DFT results

We ran DFT-HSE06 on cubic FeRbCs2F6 (space group Fm-3m, No. 225) and found that its maximum atom-resolved spin moment is 4.270 Bohr magnetons.
We ran DFT (LDA) on the (110) tetragonal IrMn2Hf3 surface (space group P4/mmm, No. 123) (8.9 Å thick layer) and found that its net magnetic moment μ is 0.42 Bohr magnetons per atom.
We ran DFT-PBEsol on H(i) (q = 0) in rhombohedral ZnAg2Sr (space group R3m, No. 160) (32-atom cell, chemical potentials of the pure elements) and found that its E_f is -0.26 eV.
When orthorhombic MnYGe (space group Pnma, No. 62) is calculated with PBEsol+DMFT, the highest long-lived on-site d-electron moment in the paramagnetic (PM) phase is 3.454 Bohr magnetons and the max. instantaneous d moment is 3.621 Bohr magnetons.
We ran r2SCAN+SOC on Ba2ScPd4Sb3 (space group P-4m2) and found that its average DOS within approximately ±0.4 eV of the Fermi level is 0.541 states/eV per atom.
When a 2D sheet of trigonal Sn2NbS6 (space group P-31m, No. 162) (1L nanosheet) is calculated with HSE06+D3(BJ), the theoretical bandgap is 0.00 eV.
When triclinic Ag3Br2Cl2 (space group P-1, No. 2) is calculated with DFT-PBEsol, the elastic-constant Debye temperature TD is 156.8 K.
When monoclinic ordered In0.6Al0.1Ga0.3P (space group C2, No. 5) is calculated with DFT-r2SCAN, the harmonic mean of the directional hole effective masses is 0.221 m_e and the ΔE_mix vs. I-4m2 In3Ga2P5 and I-4m2 In3Al2P5 is 0.723 meV per atom.
We ran DFT-r2SCAN on monoclinic In8P2SnAs5 (space group P2, No. 3) (intermediate pair) and found that its E_int of the pair (< 0 for attraction) is -0.094 eV.
When Bi2TeO5 (space group Aem2) is calculated with DFT (LDA) (remark: doubtful: it includes the strain energy of another functional's geometry), the formation energy from the elements is -1.51 eV/atom.
We ran rev-vdW-DF2 on trigonal Ta4Ti3SiC4 (space group P3m1, No. 156) and found that its average DOS within approximately ±0.4 eV of the Fermi level is 0.490 states/eV per atom.
We ran DFT (LDA) on V(Y) (q = 0) (site 1 of 2) in monoclinic Y6SbTe3S2 (space group C2/m, No. 12) (36-atom host supercell) and found that its average DOS within approximately ±0.4 eV of the Fermi level is 0.399 states/eV per atom.
We ran DFT-PBEsol on the (010) monoclinic AuScBaSe3 surface (space group P21/m, No. 11) (10.2 Å thick layer) and found that its specific surface energy is 0.57 J m⁻².
When Pb(Al) in monoclinic AlInScN3 (space group P2/m, No. 10) (1 of 4 replaced) is calculated with DFT (LDA) (remark: doubtful: it includes the strain energy of another functional's geometry), the substitutional energy is 5.00 eV.
When hexagonal SnAlMn4C2 (space group P-6m2, No. 187) is calculated with DFT-r2SCAN (remark: not the ground state; doubtful), the mean atomic volume is 12.4 Å^3/atom.
We ran DSH on Ir substituting for P in Ag3PS4 (space group Pmn21) (1 in 4) and found that its theoretical maximum gap around the Fermi energy is 1.810 eV and its theoretical HOMO-LUMO energy gap ΔEHL is 1.810 eV. In the lab, undoped Ag3PS4 (Pmn21) shows a band gap of 2.43 eV (powder, diffuse reflectance).